According to DFT-r2SCAN, BN (F-43m) has a net magnetic moment of 0.00 μB/atom.
At the RPBE level, the (101) surface of Y4Cu2AuSb8 (I-42m) shows an adsorption energy of H by RPBE of -0.22 eV, an adsorption energy of OH by RPBE of -1.03 eV and an adsorption energy of H less that of OH by RPBE of 0.80 eV.
According to DFT-r2SCAN, a H interstitial defect in Ni$_{2}$ZrSi$_{3}$ (I4/mmm) (remark: in a cell of 24 atoms) has a binding energy of one added H atom of -0.49 eV and a volume that one added H atom takes up of 2.2 Å³.
According to DFT-HSE06, LaP$_{3}$O$_{9}$ (lanthanum metaphosphate) (C222$_{1}$) has a calculated least direct gap of 7.56 eV.
At the DFT-HSE06 level, TaBiCaO$_{5}$ (P1) shows a net magnetic moment of 0.00 μB/atom.
At the DFT-r2SCAN level, double perovskite Ba2ScNbO6 (Fm-3m) shows a depth of the self-trapped hole's level of 1.27 eV, a hole self-trapping energy of 0.33 eV and a depth of the level of a hole self-trapped on O of 1.27 eV.
According to r2SCAN+rVV10, Rb$_{2}$Pt(CN)$_{4}$ (rubidium tetracyanoplatinate) (Imma) has a volume of 20.3 Å³/atom. As measured, Rb2Pt(CN)4 (Imma) has a volume of 21.08 Å³/atom (diffraction).
At the r2SCAN+rVV10 level, γ-lithium aluminate shows a net magnetic moment of 0.00 μB/atom.
According to QSGW with the vertex, ordered CuInTe$_{1.5}$S$_{0.5}$ (C2) has a band gap by QSGW with the vertex of 1.12 eV and a least direct gap by QSGW with the vertex of 1.12 eV.
At the DFT-r2SCAN level, Sc7GeS5 (Cmcm) shows a shear modulus of 55 GPa and a Young's modulus of 139 GPa.
At the DFT-r2SCAN level, Ba2SrMoO6 (P21/c) shows a calculated least direct gap of 2.71 eV.
At the r2SCAN+rVV10 level, BaLa2PtO5 (P4/mbm) shows a bulk modulus of 129 GPa.
According to DFT-HSE06, ordered BaZr$_{0.75}$Ti$_{0.25}$O$_{3}$ (P4/mmm) has a formation energy of -3.36 eV/atom.
According to DFT-HSE06, ZrSi$_{2}$O$_{6}$ (C2/c) has a net magnetic moment of 0.00 μB/atom.
At the DFT-r2SCAN level, Ca2Zn17 (R-3m) shows a net magnetic moment of 0.00 μB/atom.
At the DFT-r2SCAN level, Al$_{5}$CoMn (P4/mmm) (transition: Curie) shows an energy of disordered spins above the order of 67 meV per spin, a share of their size that disordered spins keep of 95 % and a change of pressure as the spins disorder of 0.4 GPa.
According to DFT-r2SCAN, a (111) slab of Hf$_{2}$BN (Cmcm) has a surface energy of 2.09 J/m2.
At the DFT-r2SCAN level, Ti$_{4}$YN$_{5}$ (R$\bar{3}$m) shows a density of 5.64 g/cm³, an energy above competing phases of 79 meV/atom, a cohesive energy of 6.55 eV/atom and a states at Fermi level of 0.39 per eV per atom.
According to DFT-r2SCAN, NbZrC (Pnma) has a formation energy of -0.61 eV/atom.
At the DFT-r2SCAN level, La$_{2}$O$_{2}$Te (lanthanum oxytelluride) (I4/mmm) (non-spin-polarized) shows a formation energy of -3.30 eV/atom.
At the G0W0@r2SCAN (with r2SCAN's spin-orbit coupling added) level, Ga$_{2}$GeTe$_{2}$ (P3m1) shows a calculated least direct gap by G0W0 with spin-orbit coupling of 1.02 eV and a calculated excess of the least direct gap over the band gap by G0W0 with spin-orbit coupling of 0.00 eV.
According to DFT-r2SCAN, SnHgK$_{2}$Te$_{4}$ (I$\bar{4}$2m) has a density of 5.36 g/cm³, an energy above competing phases of -15 meV/atom and a cohesive energy of 2.51 eV/atom.
According to DFT-r2SCAN, a ($\bar{1}$21) slab of Rh$_{7}$ScBa$_{8}$F$_{40}$ (P$\bar{1}$) has a surface energy of 0.52 J/m2.
At the the study of adsorption in HSE06+D4 (starting from r2SCAN+rVV10's structures) level, a (100) slab of HgCo(SeCN)$_{4}$ (cobalt mercury selenocyanate) (I$\bar{4}$) shows an adsorption energy of CO by HSE06+D4 of -0.13 eV.
According to DFT-r2SCAN, Pt$_{8}$Nb (I4/mmm) has a density of 19.78 g/cm³, an energy above competing phases of -47 meV/atom, a cohesive energy of 6.18 eV/atom and a states at Fermi level of 0.87 per eV per atom.
At the DFT-r2SCAN level, the (001) surface of SrSeO4 (P21/c) shows a surface energy of 0.42 J/m2.
According to DFT-PBEsol, a (001) slab of ordered Hf$_{0.2}$Zr$_{0.8}$C (I4/mmm) has a work function of 4.14 eV.
At the DFT-HSE06 level, magnesium aluminate spinel (Fd$\bar{3}$m) shows a complexity factor of the electrons in HSE06 of 1, an electron mass in HSE06, in the lightest direction of 0.39 mₑ, an electron mass in HSE06, in the heaviest direction of 0.39 mₑ, a least vertical distance from the electrons' band to the next, near its edge, in HSE06 of 2.82 eV, an assured complexity factor of the electrons in HSE06 of 1 and an assured density-of-states mass of the electrons in HSE06 of 0.39 mₑ.
At the DFT-PBEsol level, V$_{2}$TaC$_{2}$ (R$\bar{3}$m) shows a bulk modulus of 254 GPa.
According to DFT-r2SCAN, ZnYPO (R$\bar{3}$m) has a formation energy of -2.09 eV/atom.
According to DFT-r2SCAN, Ta$_{5}$N$_{6}$ (P6$_{3}$/mcm) has an adsorption energy of F by r2SCAN of -2.821 eV.
At the B3LYP level, B1 cadmium selenide shows a calculated least direct gap of 1.65 eV, a density of 6.54 g/cm³ and an energy above competing phases of 238 meV/atom. When CdSe (hexagonal, P63mc) is measured, the band gap is 1.7 eV and the density is 5.68 g/cm³ (single crystal, 293 K).